Calculated properties

- titanium bismuth iron oxide TiBiFe₂O₆ in No. 146, -2% biaxial strain in the (11-20) plane: CHGNet 0.3.0 (machine-learned potential) volume 11.9 Å³ per atom
- ordered Mg₀.₂₅Cd₀.₇₅O in No. 8: PBE volume 15.8 Å³ per atom
- high-temperature cubic Ni₃Sn: LDA volume 12.2 Å³ per atom; vs measured: volume 13.37 Å³/atom (diffraction)
- Ni₃Cu₃Sn₂ intermetallic in No. 6, -3% uniaxial strain along [100]: PBE volume 13.6 Å³ per atom